{"compound": "YLa2Sc", "space_group": "P4/mmm, tetragonal", "method": "PET-OMAD-S (machine-learned potential)", "remark": "doubtful: it relaxed to a cell whose proportions differ from the given one's by over 8%; without LO-TO splitting", "highest Γ-point phonon frequency [cm^-1]": 128}
{"compound": "Rb4HFBr2", "space_group": "P2/m, monoclinic", "method": "EV93", "theoretical band gap Eg [eV]": 4.39}
{"compound": "MoW2", "space_group": "Cmcm, orthorhombic", "method": "HSE06", "volume per atom [Å³/atom]": 15.7}
{"compound": "AlFeGe", "space_group": "P4/nmm, tetragonal", "system": "strained +6.75% in shear between [110] and [001]", "method": "HSE06", "frequency of the lowest Γ-point optical mode (negative values denote imaginary frequencies) [cm^-1]": 154.8}
{"compound": "Ti4C2GeSn", "space_group": "P-6m2, hexagonal", "method": "r2SCAN", "volume per atom [Å³/atom]": 14.1}
{"compound": "Ba2Ca2P2O", "space_group": "I4/mmm", "system": "on the lattice of Ba2Ca2As2O", "method": "PBEsol", "theoretical minimum direct energy gap [eV]": 0.516}
{"compound": "Sc3InN4", "space_group": "I4/mmm", "system": "at 6 GPa", "method": "HSE03", "theoretical band gap Eg [eV]": 1.35}
{"compound": "Al3Sc2GaN6", "space_group": "P3m1, trigonal", "method": "LDA", "volume per atom [Å³/atom]": 9.2}
{"compound": "PdBa2Se", "space_group": "R-3m, rhombohedral", "method": "mTASK", "me* [m_e]": 0.40}
{"compound": "InPdTiMg", "space_group": "F-43m, cubic", "system": "in the MgScPdIn lattice", "method": "PBEsol", "density of states within about 0.2 eV of the Fermi energy [states/eV per atom]": 0.603, "mean magnitude of the group velocity on the Fermi surface [10⁵ m/s]": 3.533, "ħω_p (directional average) [eV]": 3.786, "direction-averaged resistivity scaling figure of merit (ρ0λ) [10⁻¹⁶ Ω m²]": 14.54}
{"compound": "Y3C2", "space_group": "R-3m, rhombohedral", "method": "HSE06+D3(BJ)", "frequency of the lowest Γ-point optical mode (negative values denote imaginary frequencies) [cm^-1]": 87.34}
{"compound": "CdCaBaP2", "space_group": "Cmc21, orthorhombic", "method": "r2SCAN", "remark": "without LO-TO splitting", "highest Γ-point phonon frequency [cm^-1]": 274}
{"compound": "AlKC2O6", "space_group": "R-3, rhombohedral", "method": "r2SCAN", "volume per atom [Å³/atom]": 11.4}
{"compound": "KPSSe2", "space_group": "Immm", "method": "r2SCAN", "remark": "doubtful", "hole effective mass (harmonic mean over directions) [m_e]": 0.781}
{"compound": "ε-FeSi", "method": "PBEsol+DMFT", "largest screened d-shell local moment in the paramagnetic phase [μ_B]": 0.272, "largest instantaneous d-shell moment m_inst [μ_B]": 1.621}
{"compound": "B1 YN", "system": "+1.5% equibiaxial strain in (001)", "measured": "unstrained YN (Fm-3m): band gap = 1.5 eV", "method": "HSE06", "theoretical band gap Eg [eV]": 1.03}
{"compound": "AgPdNi3", "space_group": "C2/c, monoclinic", "method": "SevenNet-l3i5 (machine-learned potential)", "formation energy [eV/atom]": 0.15}
{"compound": "RbCa2Cl5", "space_group": "Immm", "system": "at 1.5 GPa", "method": "LDA", "theoretical band gap Eg [eV]": 4.49}
{"compound": "GeH4", "space_group": "I-43m, cubic", "method": "HSE06+D3", "volumetric mass density [g cm⁻³]": 1.617, "average nearest-neighbor distance ⟨dNN⟩ [Å]": 1.523, "average Ge-site bond length (4 nearest neighbors) [Å]": 1.523}
{"compound": "Sc2InN3", "space_group": "I4/mmm", "system": "at 20 GPa", "method": "HSE06", "theoretical minimum direct energy gap [eV]": 1.543}
{"compound": "Ge2STeSe2", "space_group": "Cm", "method": "r²SCAN+D3(BJ)", "average Ge-site bond length (4 nearest neighbors) [Å]": 2.391}
{"compound": "KLiO", "space_group": "F-43m", "system": "on the lattice of LiAgO", "method": "HISS", "theoretical minimum direct energy gap [eV]": 6.542}
{"compound": "TiZrSn2Bi2", "space_group": "P4mm", "method": "PET-MAD-S 1.6 (machine-learned potential)", "formation energy [eV/atom]": -0.29}
{"compound": "HfFe4Si3", "space_group": "P4/mmm, tetragonal", "system": "-3% equibiaxial strain in (001)", "method": "HSE06", "remark": "without LO-TO splitting", "highest Γ-point phonon frequency [cm^-1]": 472}
{"compound": "VAu", "space_group": "P4/nmm", "method": "r2SCAN", "remark": "doubtful", "K0 [GPa]": 176}
{"compound": "MoCs2O2S2", "space_group": "C2/c, monoclinic", "system": "-3.6% equibiaxial strain in (001)", "method": "PBEsol", "frequency of the lowest Γ-point optical mode (negative values denote imaginary frequencies) [cm^-1]": 25.01, "average electronic part of the relative permittivity": 3.602, "directionally averaged long-wavelength refractive index": 1.898}
{"compound": "Ir3CoSb4Te4", "space_group": "R3, rhombohedral", "system": "-1.2% equibiaxial strain in (0001)", "method": "HSE06", "remark": "without LO-TO splitting", "highest Γ-point phonon frequency [cm^-1]": 255}
{"compound": "AuAgLu2Ba2Se2Te4", "space_group": "Amm2, orthorhombic", "method": "PET-OMAD-S (machine-learned potential)", "VRH shear modulus G [GPa]": 20.18, "VRH Young's modulus [GPa]": 52.23, "VRH Poisson's ratio": 0.294, "longitudinal wave velocity of the polycrystalline aggregate [km/s]": 2.989, "transverse wave speed cT in a polycrystalline solid [km/s]": 1.615, "Debye temperature from elastic constants [K]": 175.5}
{"compound": "In3RuIr2Mg3", "space_group": "P-62m, hexagonal", "method": "PBEsol", "density of states within about 0.2 eV of the Fermi energy [states/eV per atom]": 0.693, "VRH shear modulus G [GPa]": 35.88, "VRH Young's modulus [GPa]": 97.89, "C11 [GPa]": 197.8, "C12 [GPa]": 93.83, "C13 [GPa]": 92.62}
{"compound": "Ir2RuW", "space_group": "P4/mmm, tetragonal", "method": "PET-OMat-S (machine-learned potential)", "formation energy [eV/atom]": -0.27}
{"compound": "Li2KSeCl", "space_group": "I4mm, tetragonal", "method": "LDA", "me* [m_e]": 0.41}
{"compound": "monoclinic Ga2S3", "system": "uniaxial strain ε = -0.5% along [010]", "measured": "unstrained Ga2S3 (Cc): volume = 21.34 Å³/atom (294 K, diffraction)", "method": "PET-OMat-S (machine-learned potential)", "volume per atom [Å³/atom]": 22.8}